Formula & Space group & Method & Result & experiment \\
\hline
PbPt$_{3}$P & P4mm & DFT (PBEsol) & E$_{form}$ -0.38 eV atom⁻¹ & - \\
Li2AgP & F-43m & hybrid DFT (HSE06) & calculated band gap 0.97 eV & - \\
Ir$_{4}$Fe & I4/mmm & DFT (r2SCAN) & largest site-resolved magnetic moment 3.04 μ_B; magnetisation μ$_{0M}$ 0.00 T; abs(P(E$_{F}$)) 0.0 %; min(E$_{non}$-FM) − E$_{FM}$ -96 meV per magnetic atom & - \\
LuCu2Se2I & R3m & hybrid DFT (HSE06) & calculated band gap 1.94 eV & - \\
VNaO$_{3}$ & Ama2 & DFT (r2SCAN) & V/N 14.8 Å^3/atom & VNaO3 (Cc): volume = 13.74 Å³/atom (diffraction) \\
TaCo$_{2}$Te$_{2}$ & Pnma & r2SCAN+rVV10 & plasma frequency averaged over directions in the layer plane 3.95 eV & - \\
SrTl2 & P63/mmc & DFT (r2SCAN) & E$_{form}$ -0.45 eV atom⁻¹ & - \\
Y$_{2}$CaGe$_{2}$Te$_{2}$ & R$\bar{3}$m & r2SCAN+rVV10 & V/N 26.6 Å^3/atom & - \\
Au$_{4}$PdCs$_{6}$H$_{18}$ & I$\bar{4}$2m & r2SCAN+rVV10 & net spin moment 0.00 Bohr magnetons per atom & - \\
Sc$_{2}$KCsO$_{4}$ & Pm & DFT (r2SCAN) & net spin moment 0.00 Bohr magnetons per atom & - \\
NdRu2Si2 & I4/mmm & DFT (r2SCAN) & V/N 17.3 Å^3/atom & volume = 17.12 Å³/atom (diffraction) \\
Cu2Sb & I4/mmm & DFT (PBEsol) & electrical resistivity at 300 K 11.4 μΩ cm & - \\